{"compound": "LaCo2Ga5", "space_group": "Immm", "method": "DFT (r2SCAN)", "volume per atom [Å^3/atom]": 16.8}
{"compound": "Ti3Mn2In", "space_group": "#156", "method": "DFT (r2SCAN)", "volume per atom [Å^3/atom]": 16.6}
{"compound": "kalicinite (KHCO3)", "method": "r²SCAN+rVV10", "volume per atom [Å^3/atom]": 12.1, "measured": "volume 12.80 Å³/atom (diffraction)"}
{"compound": "Sc2Se3", "space_group": "Fddd", "method": "r²SCAN+rVV10", "volume per atom [Å^3/atom]": 23.8}
{"compound": "Ca3LaAu4", "space_group": "#229", "method": "DFT (r2SCAN)", "volume per atom [Å^3/atom]": 24.2}
{"compound": "ordered In0.5GaAl0.5O3", "space_group": "#15", "method": "DFT (r2SCAN)", "volume per atom [Å^3/atom]": 11.0}
{"compound": "La2Mo2O7", "space_group": "#58", "method": "r²SCAN+U", "volume per atom [Å^3/atom]": 13.4, "measured": "volume 13.05 Å³/atom (diffraction)"}
{"compound": "Cs3ScF6", "space_group": "P21/c", "system": "no spin", "method": "r²SCAN+rVV10", "volume per atom [Å^3/atom]": 21.5}
{"compound": "Li2FeF5", "space_group": "#15", "method": "r²SCAN+U", "volume per atom [Å^3/atom]": 10.4}
{"compound": "Mn2ZnGa", "space_group": "#123", "method": "DFT (r2SCAN)", "volume per atom [Å^3/atom]": 14.2}
{"compound": "BaMgFe4O7", "space_group": "#9", "method": "hybrid DFT (HSE06)", "volume per atom [Å^3/atom]": 12.7}
{"compound": "K3Au7", "space_group": "#65", "system": "no spin", "method": "DFT (r2SCAN)", "volume per atom [Å^3/atom]": 26.6}
{"compound": "L10 CoNi", "method": "DFT (r2SCAN)", "volume per atom [Å^3/atom]": 10.6}
{"compound": "CdSc2O4", "space_group": "#227", "method": "DFT (r2SCAN)", "volume per atom [Å^3/atom]": 13.0}
{"compound": "SrTeO4", "space_group": "I41/a", "method": "DFT (r2SCAN)", "volume per atom [Å^3/atom]": 14.9, "measured": "SrTeO4 (Pbcn): volume 15.40 Å³/atom (295 K, diffraction)"}
{"compound": "SrYIn", "space_group": "Pnma", "method": "DFT (r2SCAN)", "volume per atom [Å^3/atom]": 34.4}